First-principles data

| crystal | space group | case | functional | remark | result | measured |
|---|---|---|---|---|---|---|
| LaCu2Ge2 | I4/mmm | (100) surface, 6.4 Å film | PBE | - | nearest-neighbor distance averaged over all atoms 2.595 angstrom; slab thickness between the outermost nuclei 4.577 angstrom; min. internuclear distance 2.435 angstrom | - |
| SnHf2TiO8 | P3m1 | - | MS2 | doubtful: it includes the strain energy of another functional's geometry | ΔH_f -2.8 eV per atom | - |
| hafnium chloronitride | - | nanosheet | HSE06 | - | valence band maximum below the vacuum level 7.4 eV | - |
| trigonal Ga₂AlP₂As | P3m1 | (11-20)-oriented surface, 7.9 Å thick film | PBE+D3(BJ) | - | conduction band minimum below the vacuum level 4.2 eV | - |
| monoclinic SnGe | C2/m | Si replacing Ge (Si_{Ge}), biaxial ε_∥ = +4.5% on (010), 5.56% Si | PBEsol | - | lattice parameter a 6.405 angstrom; unit cell dimension b 5.135 angstrom; c-axis lattice parameter 6.282 angstrom; average bond length at the dopant site (8 nearest neighbors) 2.911 angstrom; ΔV_atom/V_atom -0.785 % | - |
| C40 moly disilicide | - | (11-20)-oriented surface, 8.4 Å thick film | PET-OMAD-S (machine-learned potential) | - | E_surf 2.3 J/m² | - |
| Mg2Sc | P63/mmc | Li substituting for Mg, 1 in 16 | r2SCAN | - | lattice parameter a 3.230 angstrom; c-axis lattice parameter 15.66 angstrom; average bond length at the dopant site (12 nearest neighbors) 3.222 angstrom; ΔV_atom/V_atom -0.389 % | - |
| cubic ZrW₂ | Fd-3m | - | PBE | - | average DOS within approximately ±0.4 eV of the Fermi level 0.495 states/eV per atom | - |
| D019 yttrium trialuminide | - | Ga replacing Al (Ga_{Al}), substituted fraction x = 1/18 | PBEsol | - | average DOS within approximately ±0.4 eV of the Fermi level 0.333 states/eV per atom | - |
| luzonite-type InGa₃N₄ | - | - | PBE | doubtful: it includes the strain energy of another functional's geometry | energy of mixing ΔE_mix (reference states: InN and GaN, both in space group F-43m) 30.22 meV per atom | - |
| tetragonal magnesia | P4₂/mnm | neutral Mg interstitial (Mgᵢ), 32-atom simulation cell | LDA | - | displacement d_max of the most displaced host atom 0.558 angstrom | - |
| orthorhombic Ag₄SSe | Amm2 | Sb replacing S (Sb_{S}), substituted fraction x = 1/4 | PBE | - | substitutional energy 1.1 eV | - |
| AlIn3S6 | R3 | neutral S vacancy (site 1 of 2), 30-atom cell | PBEsol | - | average outward movement of the atoms coordinating the defect site -0.066 angstrom; displacement d_max of the most displaced host atom 1.069 angstrom | - |
| monoclinic tungsten diarsenide | C2/m | neutral As-site vacancy (V_{As}) (6-fold site), As-rich limit, 36-atom supercell | r2SCAN | doubtful: it includes the strain energy of another functional's geometry | defect formation enthalpy ΔH_f 1.4 eV | - |
| delta′-NbN | P63/mmc | (10-10) surface, 10.2 Å film | rVV10 | - | average DOS within approximately ±0.2 eV of the Fermi level 0.533 states/eV per atom | - |
| monoclinic WMoS₄ | Cm | nanosheet, 1 monolayer | r2SCAN+rVV10 | - | conduction band minimum below the vacuum level 4.1 eV | - |
| tantalum disilicide | - | (0001)-cut slab, approximately 9 Å thick, with Al on the outermost Si sites | PBE | - | work function Φ 4.3 eV | - |
| monoclinic B₄AlSb₅ | Cm | neutral antisite Al on the B sublattice (Al_{B}) (site 2 of 2), 30-atom simulation cell | WC | - | calculated occupied-unoccupied gap 0.197 eV | - |
| orthorhombic Hf₂ZrTiN₄ | Pmmm | C replacing N (C_{N}) (next to 4 Hf and 2 Ti), substituted fraction x = 1/16 | PBEsol | - | average DOS within approximately ±0.4 eV of the Fermi level 0.329 states/eV per atom | - |
| monoclinic hafnium titanate | P2₁ | (001)-oriented surface, 15.2 Å thick film | PBEsol | - | E_surf 2.8 J/m² | - |
| Hf2Au | I4/mmm | (001) surface, 17.3 Å film | PW91 | doubtful: it includes the strain energy of another functional's geometry | E_surf 2.7 J/m² | - |
| hexagonal TaNbCP | P-6m2 | (11-20)-oriented surface, 4.0 Å thick film | PBE | - | work function Φ 4.4 eV | - |
| rock-salt RbF | Fm-3m | (001) surface, 17.2 Å film | r2SCAN | - | conduction band minimum below the vacuum level 0.4 eV | - |
| hexagonal tungsten mononitride | P6₃mc | - | PET-OMAD-S (machine-learned potential) | - | cell volume per atom 11 Å³/atom | WN (P-6m2): volume 10.23 Å³/atom (diffraction) |
| orthorhombic Co₂LiCuO₈ | Immm | - | PBE | - | cell volume per atom 10 Å³/atom | - |
| orthorhombic Ta₃CN₂ | Ama2 | (010)-oriented surface, 4.5 Å thick film | PBE | - | average DOS within approximately ±0.2 eV of the Fermi level 0.905 states/eV per atom | - |
| auricupride (Cu₃Au) | - | - | PBE+D3 | - | average DOS within approximately ±0.4 eV of the Fermi level 0.265 states/eV per atom | - |
| Sn3Ge | C2/c | - | MACE-MPA-0 (machine-learned potential) | - | cell volume per atom 26 Å³/atom | - |
| 1T'-tantalum(IV) telluride | C2/m | (010)-oriented surface, 3.6 Å thick film | PBE | doubtful | work function Φ 4.6 eV | - |
| monoclinic InGaO3 | C2/m | - | MACE-MPA-0 (machine-learned potential) | - | cell volume per atom 13 Å³/atom | InGaO3 (P63/mmc): volume 11.42 Å³/atom (diffraction) |
| trigonal Ca₂AsCl | P3m1 | with +1.5% equibiaxial strain parallel to (0001) in the ordered crystal's frame | PBEsol | - | lattice parameter a 4.377 angstrom; c-axis lattice parameter 7.151 angstrom | - |
| tetragonal Ti₂CN | P4/mmm | - | PBE | - | cell volume per atom 10 Å³/atom | - |